compound	space group	system	method	remark	computed band gap [eV]	measured
Ti2SnO6	C222	-	WC	-	3.31	-
ordered Mg0.5Zn0.5Se	P3m1	-	HSE06@PBE	-	2.66	-
calcium cyanamide	R-3m	-	HSE06@PBE	-	4.75	-
h-gallium telluride	-	2D sheet, layer count 3	PBE+D3	-	0.51	GaTe (P63/mmc): smallest direct gap = 1.45 eV (film, optical transmission)
lithium	-	(110)-oriented film, approximately 11 Å thick, with Sc on the outermost Li sites	r2SCAN	-	0.00	-
molybdenum diphosphide	Cmc21	(010) facet, slab thickness = 5.6 Å	PBEsol	-	0.00	bulk MoP2 (orthorhombic Cmc21): band gap = 0 eV (metallic, no gap)
calcium magnesium silicide	Pnma	(010) facet, slab thickness = 11.0 Å	PBE	doubtful: the gap is so narrow that the bands may be crossed or inverted	0.14	bulk CaMgSi (Pnma): band gap = 0.26 eV (photoemission)
ordered Sn0.25Ge0.75O2	P2/m	-	PBE+D3(BJ)	-	0.63	-
RuAl2	I4/mmm	(110) surface, 17.8 Å film	HSE06	-	0.00	bulk RuAl2 (Fddd): band gap = 0.3 eV (polycrystal, 95% dense, Arrhenius fit of resistivity above 500 K)
Cs2PbCdBr3Cl3	Cmmm	-	PBEsol	-	1.55	-
In6TeSe3S2	-	2D sheet	PBEsol	-	1.35	-
In3Ga3Sb5As	Cm	-	PBEsol	-	0.00	-
NiAs-type platinum monobismuthide	-	-	r2SCAN	-	0.00	band gap = 0 eV (B8_1, a metal, no gap)
HfSnS2Se2	P2/m	2D sheet, layer count 2	r²SCAN+rVV10	-	0.00	-
B4 magnesium selenide	-	(10-10) facet, slab thickness = 11.0 Å	PBEsol	-	2.59	bulk MgSe (zinc blende, F-43m): band gap = 4.05 eV (300 K)
ordered Na0.25Li0.75F	Pm-3m	-	GW (G0W0 from PBEsol)	-	12.25	-